Calculated properties

VO2 (vanadium(IV) oxide) (Pnma, #62) by PBEsol+U => net magnetization 0.3 μ_B/atom
Zn2Mg2Si4P3N5 (P1, #1), under uniaxial strain of +2% in the [100] direction by DFT-HSE06 => calculated Eg 2.9 eV
AuPd2 (Cmcm, #63), 8 GPa by DFT-PBE => DOS within ~0.2 eV of EF 1.185 states/eV per atom
Ru3Ir (R-3m, #166) by DFT-PBE => calculated density 14.70 g/cm³, mean nearest-neighbour distance 2.686 angstrom, a 2.703 angstrom, c-axis lattice parameter 26.52 angstrom, average Ru-site bond length (12 nearest neighbors) 2.701 angstrom
VTa3Se8 (P3m1, #156) by PBE+D3(BJ) => a 3.401 angstrom, c-axis lattice parameter 24.54 angstrom, calculated density 8.281 g/cm³, mean nearest-neighbour distance 2.566 angstrom
ReMoS4 (Pm, #6) by PBE+D3(BJ) => V/N 17 Å3/atom
SnSiGe2 (Pm), -2% uniaxial strain along [001] by PET-OMAD-S (machine-learned potential) => V/N 24 Å3/atom
Bi2O3 (R-3c) by DFT-PBEsol (remark: doubtful) => c-axis lattice parameter 13.91 angstrom
4H-carborundum (P6_3mc, #186), under biaxial strain of -3% in the (0001) plane by GW (G₀W₀@PBEsol) => calculated lowest direct bandgap 4.187 eV; vs experiment: unstrained SiC (3C, F-43m): smallest direct gap 6.0 eV (298 K)
LiNbO2 (lithium niobite) (P6_3/mmc, #194), under biaxial strain of +0.5% in the (0001) plane by HSE06@PBE => calculated Eg 2.3 eV
Pd2Pt2GeSi3 (Pm, #6), 5 GPa by DFT-r2SCAN => maximum distance from Pt to its first-shell neighbors 2.955 angstrom, relative volume change -2.764 %
Co2NiPt (C2/m, #12) by EAM (force field) => bulk elastic modulus 194 GPa
hexagonal barium titanium trisulfide (P6_3/mmc, #194), under uniaxial strain of +1% in the [1-100] direction by DFT-PBE => energy difference ΔE with respect to the unstrained lattice 0.382 meV per atom, applied uniaxial stress (σ > 0 for tension) 0.622 GPa
NiBi2PbO6 (R3) by PBEsol0 => largest atomic spin magnetic moment 1.695 Bohr magnetons
SnSb2Se2Te2 (R3m, #160), under uniaxial strain of +2% in the [1-100] direction by DFT (LDA) => calculated Eg 0.0 eV
VTaSi2 (Cmmm) by DFT-PBE => V/N 15 Å3/atom
rock-salt BaS (Fm-3m), +1% uniaxial strain along [001] by PET-MAD-S 1.6 (machine-learned potential) => V/N 33 Å3/atom; vs experiment: unstrained BaS (Fm-3m): volume 32.58 Å³/atom (diffraction)
Zn2SSe (R3m) by DFT-PBEsol => total (electronic + ionic) dielectric constant 10
CuS (P42/mmc) by r2SCAN+D4 => V/N 18 Å3/atom; vs experiment: CuS (P63/mmc): volume 16.97 Å³/atom (diffraction)
MnP-type iron(III) phosphide by DFT-PBEsol => heat of formation -0.8 eV atom⁻¹; vs experiment: formation enthalpy -28 kcal/mol, or -0.607 eV/atom (298 K)
rammelsbergite (nickel diarsenide), under uniaxial strain of +3.6% in the [010] direction by DFT-PBEsol => V/N 16 Å3/atom; vs experiment: unstrained NiAs2 (Pnnm): volume 16.29 Å³/atom (diffraction)
SnGe6Si (P3m1), +3% uniaxial strain along [0001] by DFT-PBEsol => V/N 24 Å3/atom
CdBr2, sheet by HSE06@PBE => calculated lowest direct bandgap 4.401 eV
LiBr, sheet, +3.2% biaxial strain in its plane by PBE+D4 => calculated Eg 5.2 eV